First-principles data

CaCuRuGe2 (I-4m2, tetragonal) / r²SCAN / intrinsic resistivity at 300 K: 30.9 μΩ-cm
L21 TiCu2Al / GGA-PBEsol / intrinsic resistivity at 300 K: 16.4 μΩ-cm
V2NbMoC3 (R3m, rhombohedral) / GGA-PBEsol / intrinsic resistivity at 300 K: 52.2 μΩ-cm
MoRuSi (I4mm, tetragonal) / GGA-PBEsol / intrinsic resistivity at 300 K: 33.3 μΩ-cm
ordered Sr0.5Ca0.5Cu (Fm-3m, cubic) / r²SCAN / intrinsic resistivity at 300 K: 18.4 μΩ-cm
ZnScZr2 (P4mm, tetragonal), using the MgScZr2 cell parameters / r²SCAN / intrinsic resistivity at 300 K: 141.2 μΩ-cm
W2TiMoSi4 (Pm, monoclinic) / r²SCAN / intrinsic resistivity at 300 K: 75.5 μΩ-cm
MgLaCu (P4/nmm, tetragonal) / GGA-PBEsol / intrinsic resistivity at 300 K: 64.5 μΩ-cm
TaNb2Ti2N5 (P3m1, trigonal), using the TaNb2V2N5 cell parameters / GGA-PBEsol / intrinsic resistivity at 300 K: 28.6 μΩ-cm
BaAuSi (P63/mmc, hexagonal) / r²SCAN / intrinsic resistivity at 300 K: 34.6 μΩ-cm
Ta2WMo (Fm-3m) / r²SCAN (remark: doubtful: two programs disagree under PBEsol) / intrinsic resistivity at 300 K: 6.2 μΩ-cm
AgAlSn (F-43m, cubic) / r²SCAN (remark: doubtful: two programs disagree under PBEsol) / intrinsic resistivity at 300 K: 17.2 μΩ-cm
BaPtAl2 (R3m, rhombohedral) / GGA-PBEsol / intrinsic resistivity at 300 K: 56.9 μΩ-cm
orthorhombic osmium diboride, biaxially strained by -2% in the (001) plane / r²SCAN / intrinsic resistivity at 300 K: 20.3 μΩ-cm [observed: unstrained OsB2 (orthorhombic, Pmmn): resistivity 36 μΩ cm (ceramic, 300 K, four-probe ac resistivity)]
Nb2TaMo2 (I4/mmm, tetragonal) / GGA-PBEsol / intrinsic resistivity at 300 K: 7.3 μΩ-cm
Rh2NiAl3 (P4/mmm, tetragonal) / r²SCAN / intrinsic resistivity at 300 K: 9.9 μΩ-cm
Ca2Pd2Cu (Immm, orthorhombic) / GGA-PBEsol / intrinsic resistivity at 300 K: 7.5 μΩ-cm
Sc3N2 (P-3m1) / r²SCAN / intrinsic resistivity at 300 K: 20.7 μΩ-cm
HfMoTi2N4 (Pmm2, orthorhombic) / GGA-PBEsol / intrinsic resistivity at 300 K: 35.0 μΩ-cm
BaSrPt (I4mm, tetragonal) / GGA-PBEsol / intrinsic resistivity at 300 K: 56.5 μΩ-cm
LaHfAu2Ga2 (P-6m2, hexagonal) / r²SCAN / intrinsic resistivity at 300 K: 56.9 μΩ-cm
PdCu5 (P-62m, hexagonal), using the PdZn5 cell parameters / r²SCAN / intrinsic resistivity at 300 K: 5.1 μΩ-cm
NbWMo2 (P4/mmm, tetragonal) / GGA-PBEsol / intrinsic resistivity at 300 K: 4.0 μΩ-cm
LaAuGa2Al4 (P4/mmm) / r²SCAN / intrinsic resistivity at 300 K: 29.8 μΩ-cm